Calculated properties

## Al₃Ti₄ in P6/mmm
SCAN results
volume: 16.1 Å³ per atom

## AlGaS₂Se in Cm, +1% (100) biaxial strain
HSE06 hybrid DFT results
volume: 23.8 Å³ per atom

## kesterite copper zinc tin selenide in I-4, -0.5% (100) biaxial strain
r2SCAN meta-GGA results
volume: 23.0 Å³ per atom
measured: unstrained Cu2ZnSnSe4 (I-42m): volume = 22.93 Å³/atom (diffraction)

## AgPtCaSr in C2
GGA-PBEsol results
volume: 25.6 Å³ per atom

## ZnPtPdSc₂ in Cm
SOGGA results
volume: 17.5 Å³ per atom

## ZnCa₄O₅ in I4
MACE-MPA-0+D3(BJ) (machine-learned potential) results
volume: 13.0 Å³ per atom

## AuAg in P-6m2
rev-vdW-DF2 results
volume: 21.6 Å³ per atom

## LaMo2Si2C in P4/mmm
PET-OMAD-S (machine-learned potential) results
volume: 16.0 Å³ per atom